crystal  symmetry  method  remark  result  measured
double perovskite barium nickel tungstate  -  Boltzmann equation in the hybrid HSE06  without scattering by spins  lattice thermal conductivity anisotropy ratio κ_max/κ_min at room temperature (BTE, HSE06) 1.00; κ_L along the lowest-κ direction at room temperature (HSE06, BTE) 5.62 W m⁻¹ K⁻¹; average lattice thermal conductivity at room temperature (HSE06) 5.62 W m⁻¹ K⁻¹  -
trigonal MnAs2O6  P-31m, trigonal  Boltzmann equation in the hybrid HSE06  without scattering by spins  lattice thermal conductivity anisotropy ratio κ_max/κ_min at room temperature (BTE, HSE06) 2.92; κ_L along the lowest-κ direction at room temperature (HSE06, BTE) 6.13 W m⁻¹ K⁻¹; average lattice thermal conductivity at room temperature (HSE06) 13.99 W m⁻¹ K⁻¹  -
monoclinic sodium copper iron oxide Na3Cu2FeO6  C2/m, monoclinic  Boltzmann equation in the hybrid HSE06  without scattering by spins  lattice thermal conductivity anisotropy ratio κ_max/κ_min at room temperature (BTE, HSE06) 2.17; κ_L along the lowest-κ direction at room temperature (HSE06, BTE) 7.06 W m⁻¹ K⁻¹; average lattice thermal conductivity at room temperature (HSE06) 11.92 W m⁻¹ K⁻¹  -
orthorhombic nickel sulphate  Cmcm, orthorhombic  Boltzmann equation in the hybrid HSE06  without scattering by spins  lattice thermal conductivity anisotropy ratio κ_max/κ_min at room temperature (BTE, HSE06) 1.43; κ_L along the lowest-κ direction at room temperature (HSE06, BTE) 6.52 W m⁻¹ K⁻¹; average lattice thermal conductivity at room temperature from the Boltzmann transport equation (HSE06) 7.82 W m⁻¹ K⁻¹  -
tetragonal GdTb(PO4)2  I-4m2, tetragonal  Boltzmann equation in the hybrid HSE06  without scattering by spins  lattice thermal conductivity anisotropy ratio κ_max/κ_min at room temperature (BTE, HSE06) 1.38; κ_L along the lowest-κ direction at room temperature (HSE06, BTE) 11.31 W m⁻¹ K⁻¹; average lattice thermal conductivity at room temperature (HSE06) 12.7 W m⁻¹ K⁻¹  -
tetragonal beryllium cadmium tin phosphide BeCdSn2P4  I-4, tetragonal  Boltzmann equation in the hybrid HSE06  -  lattice thermal conductivity anisotropy ratio κ_max/κ_min at room temperature (BTE, HSE06) 1.05; κ_L along the lowest-κ direction at room temperature (HSE06, BTE) 19.58 W m⁻¹ K⁻¹; mean phonon Γ/ω (HSE06, 300 K) 0.5 %; average lattice thermal conductivity at room temperature from the Boltzmann transport equation (HSE06) 20.23 W m⁻¹ K⁻¹  -
V4O7F5  P1  Boltzmann equation in the hybrid HSE06  without scattering by spins  lattice thermal conductivity anisotropy ratio κ_max/κ_min at room temperature (BTE, HSE06) 1.45; κ_L along the lowest-κ direction at room temperature (HSE06, BTE) 2.19 W m⁻¹ K⁻¹; average lattice thermal conductivity at room temperature (HSE06) 2.76 W m⁻¹ K⁻¹  -
tetragonal magnesium vanadium oxide Mg4VO5  I4/m, tetragonal  Boltzmann equation in the hybrid HSE06  without scattering by spins  lattice thermal conductivity anisotropy ratio κ_max/κ_min at room temperature (BTE, HSE06) 1.03; κ_L along the lowest-κ direction at room temperature (HSE06, BTE) 31.92 W m⁻¹ K⁻¹; average lattice thermal conductivity at room temperature (HSE06) 32.29 W m⁻¹ K⁻¹  -
BiNiIO6  P-31c  Boltzmann equation in the hybrid HSE06  without scattering by spins  lattice thermal conductivity anisotropy ratio κ_max/κ_min at room temperature (BTE, HSE06) 1.16; κ_L along the lowest-κ direction at room temperature (HSE06, BTE) 3.72 W m⁻¹ K⁻¹; average lattice thermal conductivity at room temperature (HSE06) 4.12 W m⁻¹ K⁻¹  -
tetragonal indium tin telluride In2SnTe  I-42d, tetragonal  Boltzmann equation in the hybrid HSE06  k-mesh untested  lattice thermal conductivity anisotropy ratio κ_max/κ_min at room temperature (BTE, HSE06) 1.10; κ_L along the lowest-κ direction at room temperature (HSE06, BTE) 3.76 W m⁻¹ K⁻¹; average lattice thermal conductivity at room temperature from the Boltzmann transport equation (HSE06) 4.01 W m⁻¹ K⁻¹; HSE06 mean lattice thermal conductivity κ_lat at room temperature including boundary scattering in 20 nm grains 1.17 W m⁻¹ K⁻¹  -
brunogeierite (iron orthogermanate)  -  Boltzmann equation in the hybrid HSE06  without scattering by spins, k-mesh untested  lattice thermal conductivity anisotropy ratio κ_max/κ_min at room temperature (BTE, HSE06) 1.10; κ_L along the lowest-κ direction at room temperature (HSE06, BTE) 10.77 W m⁻¹ K⁻¹; average lattice thermal conductivity at room temperature (HSE06) 11.5 W m⁻¹ K⁻¹  -
Lu2NiMnO6  P21/c  Boltzmann equation in the hybrid HSE06  without scattering by spins  lattice thermal conductivity anisotropy ratio κ_max/κ_min at room temperature (BTE, HSE06) 1.15; κ_L along the lowest-κ direction at room temperature (HSE06, BTE) 5.53 W m⁻¹ K⁻¹; average lattice thermal conductivity at room temperature (HSE06) 6.02 W m⁻¹ K⁻¹  -
chalcopyrite cadmium silicon arsenide  -  Boltzmann equation in the hybrid HSE06  -  lattice thermal conductivity anisotropy ratio κ_max/κ_min at room temperature (BTE, HSE06) 1.10; κ_L along the lowest-κ direction at room temperature (HSE06, BTE) 7.93 W m⁻¹ K⁻¹; mean phonon Γ/ω (HSE06, 300 K) 0.9 %; average lattice thermal conductivity at room temperature from the Boltzmann transport equation (HSE06) 8.45 W m⁻¹ K⁻¹  -
cobalt blue (CoAl2O4)  -  Boltzmann equation in the hybrid HSE06  without scattering by spins  lattice thermal conductivity anisotropy ratio κ_max/κ_min at room temperature (BTE, HSE06) 1.00; κ_L along the lowest-κ direction at room temperature (HSE06, BTE) 30.96 W m⁻¹ K⁻¹; average lattice thermal conductivity at room temperature (HSE06) 30.96 W m⁻¹ K⁻¹  -
NpTi2O6  C2/m  Boltzmann equation in the hybrid HSE06  without scattering by spins  lattice thermal conductivity anisotropy ratio κ_max/κ_min at room temperature (BTE, HSE06) 1.71; κ_L along the lowest-κ direction at room temperature (HSE06, BTE) 4.93 W m⁻¹ K⁻¹; average lattice thermal conductivity at room temperature (HSE06) 6.34 W m⁻¹ K⁻¹  -
monoclinic CaCrTeO6  Cc, monoclinic  Boltzmann equation in the hybrid HSE06  without scattering by spins  lattice thermal conductivity anisotropy ratio κ_max/κ_min at room temperature (BTE, HSE06) 2.37; κ_L along the lowest-κ direction at room temperature (HSE06, BTE) 2.82 W m⁻¹ K⁻¹; average lattice thermal conductivity at room temperature (HSE06) 5.26 W m⁻¹ K⁻¹  -
chalcopyrite copper gallium disulfide  -  Boltzmann equation in the hybrid HSE06  -  lattice thermal conductivity anisotropy ratio κ_max/κ_min at room temperature (BTE, HSE06) 1.12; κ_L along the lowest-κ direction at room temperature (HSE06, BTE) 9.05 W m⁻¹ K⁻¹; avg. phonon linewidth/frequency (300 K, BTE, HSE06) 3.25 %; average lattice thermal conductivity at room temperature (HSE06) 9.41 W m⁻¹ K⁻¹  thermal conductivity = 9.3 W/(m K) (295 K)
GeSiO4  I-4  Boltzmann equation in the hybrid HSE06  -  lattice thermal conductivity anisotropy ratio κ_max/κ_min at room temperature (BTE, HSE06) 1.39; κ_L along the lowest-κ direction at room temperature (HSE06, BTE) 8.42 W m⁻¹ K⁻¹; mean phonon Γ/ω (HSE06, 300 K) 2.0 %; average lattice thermal conductivity at room temperature from the Boltzmann transport equation (HSE06) 10.63 W m⁻¹ K⁻¹  -
orthorhombic erbium gallium telluride Er2GaTe  Cmcm, orthorhombic  Boltzmann equation in the hybrid HSE06  without scattering by electrons; metallic, and in good metals electrons carry most of the heat; the lattice part leaves out scattering by electrons, so may be too high  lattice thermal conductivity anisotropy ratio κ_max/κ_min at room temperature (BTE, HSE06) 2.40; κ_L along the lowest-κ direction at room temperature (HSE06, BTE) 2.86 W m⁻¹ K⁻¹; average lattice thermal conductivity at room temperature from the Boltzmann transport equation (HSE06) 5.46 W m⁻¹ K⁻¹; HSE06 mean lattice thermal conductivity κ_lat at room temperature including boundary scattering in 20 nm grains 2.12 W m⁻¹ K⁻¹  -
triclinic copper metavanadate  P-1, triclinic  Boltzmann equation in the hybrid HSE06  without scattering by spins  lattice thermal conductivity anisotropy ratio κ_max/κ_min at room temperature (BTE, HSE06) 2.48; κ_L along the lowest-κ direction at room temperature (HSE06, BTE) 2.33 W m⁻¹ K⁻¹; average lattice thermal conductivity at room temperature from the Boltzmann transport equation (HSE06) 4.12 W m⁻¹ K⁻¹  -
tetragonal silver mercury indium telluride Ag3Hg2In3Te8  P-4, tetragonal  Boltzmann equation in the hybrid HSE06  -  lattice thermal conductivity anisotropy ratio κ_max/κ_min at room temperature (BTE, HSE06) 1.13; κ_L along the lowest-κ direction at room temperature (HSE06, BTE) 1.15 W m⁻¹ K⁻¹; avg. phonon linewidth/frequency (300 K, BTE, HSE06) 4.90 %; average lattice thermal conductivity at room temperature (HSE06) 1.25 W m⁻¹ K⁻¹  -
MnSb2O6  P-31m  Boltzmann equation in the hybrid HSE06  without scattering by spins  lattice thermal conductivity anisotropy ratio κ_max/κ_min at room temperature (BTE, HSE06) 2.42; κ_L along the lowest-κ direction at room temperature (HSE06, BTE) 5.03 W m⁻¹ K⁻¹; average lattice thermal conductivity at room temperature (HSE06) 9.81 W m⁻¹ K⁻¹  -
monoclinic yttrium copper oxide YCu2O4  C2/c, monoclinic  Boltzmann equation in the hybrid HSE06  without scattering by spins  lattice thermal conductivity anisotropy ratio κ_max/κ_min at room temperature (BTE, HSE06) 1.17; κ_L along the lowest-κ direction at room temperature (HSE06, BTE) 15.12 W m⁻¹ K⁻¹; average lattice thermal conductivity at room temperature from the Boltzmann transport equation (HSE06) 16.83 W m⁻¹ K⁻¹  -
orthorhombic nickel selenate  Cmcm, orthorhombic  Boltzmann equation in the hybrid HSE06  without scattering by spins  lattice thermal conductivity anisotropy ratio κ_max/κ_min at room temperature (BTE, HSE06) 1.44; κ_L along the lowest-κ direction at room temperature (HSE06, BTE) 6.54 W m⁻¹ K⁻¹; average lattice thermal conductivity at room temperature (HSE06) 7.99 W m⁻¹ K⁻¹  -